Co2PtNiSi4 [Pm] / PBE / unit-cell edge length a 5.215 Å / lattice constant b 3.356 Å / c-axis length 5.841 Å / calculated density 7.863 g/cm3 / mean NN distance 2.302 Å / cell angle beta (conventional cell) 90.57 °
In3GaN2As2 [P-4m2] / PBEsol / K0 87 GPa
ZrNbCN [P4mm], P4mm-type order, 17% pairs of dissimilar atoms / PBE / formation energy from the elements -1.1 eV atom⁻¹
AuSbSn₂ [P3̄m1] / PET-OMat-S (machine-learned potential) / GH 6.59 GPa / E_Hill 18.71 GPa / elastic stiffness constant C11 47.06 GPa / elastic stiffness constant C12 34.64 GPa / elastic stiffness constant C13 52.43 GPa / elastic stiffness constant C33 74.00 GPa
Li₂NF [P6̄m2] / SevenNet-l3i5 (machine-learned potential) / cell volume per atom 10 Å3/atom
PbZrO₃ [Amm2], pressure: 1.5 GPa / PET-OMat-S (machine-learned potential) / cell volume per atom 15 Å3/atom; vs measured: PbZrO3 (Amm2) at ambient pressure: volume = 14.36 Å³/atom (diffraction)
MnB₂ [P6/mmm] / PBE (remark: not the ground state) / total magnetic moment per atom 0.6 μB/atom; vs measured: saturation moment per atom = 0.0833 μB (AlB2 type, bulk magnetic measurements)
Hf₃ZrO₈ [P1], +1.5% (001) biaxial strain / PBEsol (remark: doubtful) / E(ε) − E(0) 6.472 meV per atom
CuPt-ordered GaAlAs₂, pressure: 1 GPa / MACE-MPA-0 (machine-learned potential) / cell volume per atom 23 Å3/atom
Hg₃S₂Se [P3m1], pressure: 2 GPa / LDA / lowest q = 0 optical phonon frequency ν_opt (minus sign if imaginary) 16.68 cm^-1
Ga4SeS5, sheet, on the lattice of Sc4SeS5 / PBEsol0 / computed bandgap energy 3.7 eV
SrHfO3 [Cmcm] / PBE0@PBE / computed lowest direct band-gap energy E_dir 6.545 eV; vs measured: SrHfO3 (Pnma): band gap = 6.1 eV (film, spectroscopic ellipsometry)
InBSb₂ [R3m] / LDA / lowest q = 0 optical phonon frequency ν_opt (minus sign if imaginary) 40.70 cm^-1
NbMoN₂ [P6₃/mmc], uniaxial [0001] strain of +0.8% / PBE / electronic density of states near the Fermi level (within about 0.2 eV) 0.351 states/eV per atom / E(ε) − E(0) 1.224 meV per atom / longitudinal stress in uniaxial tension (+) or compression (−) 4.947 GPa
SnSi3C2Ge2 [P3m1] / PET-OMAD-S (machine-learned potential) / formation energy from the elements 0.3 eV atom⁻¹
SnSc₂Te₄ [R3̄m] / LDA / K0 36 GPa
rutile WO₂ [P4₂/mnm] / LDA (remark: doubtful) / electronic density of states near the Fermi level (within about 0.2 eV) 0.228 states/eV per atom
Pt₂Pd₂GeSi₃ [Pm], pressure: 20 GPa / r2SCAN / longest Pt bond length in the first coordination shell 2.888 Å / relative volume change -8.983 %
Fe₂AuGa [P4/mmm], in the Re₂AuGa lattice / vdW-DF-cx / electronic density of states near the Fermi level (within about 0.2 eV) 1.111 states/eV per atom / mean carrier speed at the Fermi energy 2.514 10⁵ m/s / spin polarisation near the Fermi level -66.67 % / maximum site-projected spin moment 2.492 μ_B
YScIn₂N₄ [P2/m] / PBEsol / cell volume per atom 13 Å3/atom
W2N [R-3m] / r2SCAN / formation energy from the elements -0.1 eV atom⁻¹; vs measured: W2N (face-centred cubic, Fm-3m): formation enthalpy = -17.2 kcal/mol
BaPd2P2 [P4/mmm], on the lattice of BaPd2As2 / PBEsol / isotropically averaged Drude plasma energy 4.394 eV / Drude ħω_p (ab-plane component) 4.800 eV / bare c-axis plasma frequency ωp,c 3.440 eV / product of resistivity and electron mean free path, averaged over directions 21.62 10⁻¹⁶ Ω m² / ρ0λ within the basal plane 17.99 10⁻¹⁶ Ω m² / c-axis resistivity scaling figure of merit (ρ0λ) 36.20 10⁻¹⁶ Ω m²
CdZn₃S₂Te₂ [Cmm2], uniaxial [001] strain of +1.5% / PBE / cell volume per atom 26 Å3/atom
CsKHfF6 [P3m1] / PBE / CBM effective mass 0.55 m_0